Calculated properties

CsZnInCl6 (space group P312) by PBEsol+D3 -> atomic volume 30.4 Å³ per atom
Au2SnBi (space group P-6m2) by r²SCAN (remark: doubtful: the average over energy may be far from the value at the Fermi level itself, and can even change the other way) -> density of states N(E) averaged over approximately EF ± 0.2 eV 0.395 states/eV per atom
AlCoNiCu (space group Pmmm) by HSEsol -> net magnetic moment μ 0.38 Bohr magnetons per atom
Ba2RuNbO6 (space group P4/mmm), P4/mmm order with 33% unlike pairs by PBEsol+DMFT -> calculated band-gap energy 0.00 eV
BaGa2GeO6 (space group R-3) by r²SCAN -> atomic volume 13.9 Å³ per atom
NbCo8 (space group I4/mmm), on the lattice of NbRu8 by GGA-PBEsol -> density of states N(E) averaged over approximately EF ± 0.2 eV 1.361 states/eV per atom, spin polarisation near the Fermi level -67.65 %, largest atomic spin magnetic moment 1.676 Bohr magnetons
HgZnSe2 (space group Pmc21) by r²SCAN -> electron effective mass m* 0.05 m_0
ErNiSb (space group F-43m), on the lattice of ErNiBi by GGA-PBEsol -> θD from elastic constants 260.3 K
NbAs2 (niobium diarsenide) (space group C2/m) by HSE -> atomic volume 17.7 Å³ per atom; vs expt.: volume = 18.01 Å³/atom (295 K, diffraction)
CuAsN2 (space group I-42d), on the lattice of CuPN2 by r²SCAN -> calculated minimum direct energy gap 1.138 eV
In3GaPAs3 (space group Cm) by GW (G0W0 from r2SCAN) -> calculated minimum direct energy gap 0.629 eV
HfSn2Se6 (space group R-3), +1% biaxial strain in the (0001) plane by DFT-LDA -> density of states N(E) averaged over approximately EF ± 0.2 eV 0.158 states/eV per atom